## AlB₃N₄ (space group P6₃mc)
PBE+D2 results
calculated band-gap energy: 5.1 eV

## CrCl₃, ultrathin sheet
MS2 results
total magnetic moment per atom: 0.8 μB/atom

## TiVO4 (space group Cmmm), neutral Ti vacancy, under +1% of biaxial strain in the (001) plane ({001} on the underlying tetragonal axes), 24-atom cell, from the pure elements
PBE results
formation enthalpy: 7.7 eV

## TaTiCN (space group R3m)
PBEsol results
average volume per atom: 10 Å^3/atom

## TiMoSe₂Te₂ (space group P3m1), P atom occupying a Se lattice site (P_{Se}) (next to 3 Ti), 1 out of 8
r2SCAN+D3(BJ) results
lattice parameter a: 3.499 Å
c: 13.29 Å
average bond length at the dopant site (3 nearest neighbors): 2.391 Å
relative change in volume per atom: -1.185 %

## Al₃Ga₃NP₅ (space group Cm), neutral antisite Al on the Ga sublattice (Al_{Ga}) (next to 2 N and 2 P), relative to the pure elements, supercell of 36 atoms
PET-MAD-S 1.6 (machine-learned potential) results
formation enthalpy: -0.9 eV

## Al₃CuPt (space group P3m1)
EAM (force field) results
remark: doubtful: it relaxed to a cell whose proportions differ from the given one's by over 8%
bulk modulus K: 87 GPa

## rock-salt SnSe(110) (space group Fm-3m), film thickness 8.4 Å
LDA results
calculated lowest direct band-gap energy E_dir: 0.636 eV
observed: bulk SnSe (orthorhombic layered, Pnma): smallest direct gap = 1.06 eV (single crystal, 300 K, spectroscopic ellipsometry)

## wilkmanite (Ni₃Se₄), (001) slab, film thickness 15.8 Å
PBE results
calculated band-gap energy: 0.0 eV
observed: bulk Ni3Se4 (C2/m): band gap = 0 eV (metallic, no gap)

## BaLiTeF (space group P4/nmm), (100) surface, 8.9 Å film
rSCAN results
IP: 4.1 eV

## Ca2PbF6 (space group P-3m1), (10-10) surface, 13.9 Å film
PBE results
γ_surf: 0.5 J/m^2

## In2AlGaSe4, sheet
PBEsol+D3(BJ) results
enthalpy of mixing from the two-dimensional end members InGaSe₂ and InAlSe₂ of the same structure type: -2.752 meV atom⁻¹

## GaB₂N₃ (space group Imm2), O atom occupying a N lattice site (O_{N}) (3-fold site), 1 out of 15
r²SCAN results
remark: doubtful: the result may have an error that comes from the set-up or the analysis
average bond length at the dopant site (3 nearest neighbors): 1.683 Å

## Rb₄ClF₃ (space group Pm-3m)
SevenNet-0 (machine-learned potential) results
aggregate shear-wave velocity VS: 1.891 km s⁻¹
ΘD (elastic): 205.7 K

## InGaSe2, neutral Ga vacancy in a sheet, 48-atom cell
LDA results
E_vac − EF: 5.6 eV

## Si5C (space group P3m1), (11-20) surface, 3.6 Å film
PBE results
γ_surf: 0.7 J/m^2